First-principles data

- O1-nickel dioxide, 2D sheet, 4 monolayers: HSEsol IP 9.47 eV
- TiO2 (titanium dioxide) (Pnma), (010) facet, 7.5 Å thick film: GGA-PBE IP 7.71 eV [measured: TiO2 (phase not stated): ionisation energy = 7.3 eV]
- Cd5S2Se2Te (Imm2), (100) surface, 4.3 Å film: r²SCAN IP 5.97 eV
- zinc-blende GaAs (F-43m), (110) surface, 4.0 Å film: PBEsol+D3(BJ) IP 5.23 eV [measured: ionisation energy = 5.5 eV (zinc blende, single crystal, (110) face, cleaved in UHV)]
- 3R-tungsten disulfide, 2D sheet, 4 monolayers: r2SCAN+rVV10 (remark: doubtful) IP 5.08 eV [measured: WS2 (R3m): ionisation energy = 5.74 eV (film, 1 layer)]
- (11-20)-oriented CdHgZn2S4 surface (P3m1), 5.9 Å thick film: r²SCAN IP 6.22 eV
- (110)-oriented half-Heusler TiPtGe surface, 4.2 Å thick film: GGA-PBE IP 4.10 eV
- (100)-oriented tetragonal zirconium dioxide surface, 3.6 Å thick film: GGA-PBEsol IP 6.14 eV
- (10-10)-oriented wurtzite indium nitride surface, 6.1 Å thick film: GGA-PBE IP 5.07 eV
- (010)-oriented InGaAlAs3 surface (Imm2), 4.2 Å thick film: GGA-PBEsol IP 5.26 eV
- (110)-oriented zinc-blende indium phosphide surface, 4.2 Å thick film: PBE+D3(BJ) IP 5.46 eV [measured: ionisation energy = 5.69 eV (zincblende, (110) face, 300 K, photoemission)]
- AlSb (aluminum antimonide), (11-20)-oriented film, roughly 11 angstroms thick: HSE IP 5.42 eV
- (110)-oriented zinc-blende gallium phosphide surface (F-43m), 15.4 Å thick film: r²SCAN IP 5.58 eV [measured: ionisation energy = 5.98 eV (single crystal, (110) face, 1x1 surface)]
- Sb2Se3 (antimony triselenide) (Pnma), 2D sheet, 2 monolayers: PBE+D3 IP 5.11 eV [measured: Sb2Se3 (orthorhombic, Pbnm setting, Pnma): ionisation energy = 5.13 eV ((100) face, XPS valence band edge and secondary electron cut-off)]
- (11-20)-oriented CdMnSeTe surface (R3m), 4.4 Å thick film: GGA-PBEsol (remark: not the ground state) IP 4.68 eV
- (100)-oriented Mg2SnSiN4 surface (I-4), 9.4 Å thick film: HSE IP 5.65 eV
- beta-gallium(II) sulfide (P63/mmc), 2D sheet, 2 monolayers: r2SCAN+D4 IP 6.23 eV [measured: GaS (P63/mmc): ionisation energy = 6.5 eV]
- (001)-oriented alpha-cristobalite silica surface, 8.9 Å thick film: LDA IP 8.38 eV [measured: SiO2 (amorphous): ionisation energy = 9.4 eV]
- H4MgCdO4 (C2/m), 2D sheet, 1-layer-thick film: HSE06@PBE IP 5.51 eV
- SiS2 (silicon disulfide), (110)-oriented film, about 10 Å thick, with oxygen in place of the outermost sulfur: LDA IP 7.39 eV
- (0001)-oriented corundum-type indium(III) oxide surface (R-3c), 7.3 Å thick film: TPSS IP 6.44 eV [measured: In2O3 (Ia-3): ionisation energy = 8.15 eV]
- (100)-oriented In5P2As2Sb surface (I-4m2), 4.3 Å thick film: GGA-PBE IP 4.63 eV
- H5As3O10 (triarsenic acid) (P-1), 2D sheet, 2 monolayers: WC IP 7.45 eV
- chalcopyrite CuGaSe2 (I-42d), (110) surface, 8.0 Å film: GGA-PBE IP 5.15 eV
- (11-20)-oriented HfZr2S6 surface (P-3m1), 9.4 Å thick film: GGA-PBEsol IP 5.13 eV
- In3Al2As2Sb3 (Imm2), (100) surface, 4.4 Å film: PBE+D3(BJ) IP 4.94 eV
- MoSeTe (R3m), 2D sheet, 2 monolayers: r²SCAN (remark: doubtful) IP 4.17 eV
- BiSbTe3 (P2/m), 2D sheet, 1-layer-thick film: PBE+D3(BJ) IP 5.10 eV
- Ga5As2Sb3, (100)-oriented film, roughly 8 Å in thickness, corresponding to a {110} face of the cubic parent: GGA-PBEsol IP 4.69 eV
- CdO (cadmium oxide) (P42/mnm), (100) facet, 12.2 Å thick film: PBE+D3 IP 5.58 eV
- (10-10)-oriented wurtzite indium arsenide surface (P63mc), 14.9 Å thick film: GGA-PBEsol IP 4.85 eV [measured: InAs (F-43m): ionisation energy = 5.3 eV (photoemission threshold)]
- P-gold(I) bromide, 2D sheet, 1-layer-thick film: PBEsol+D3(BJ) IP 5.32 eV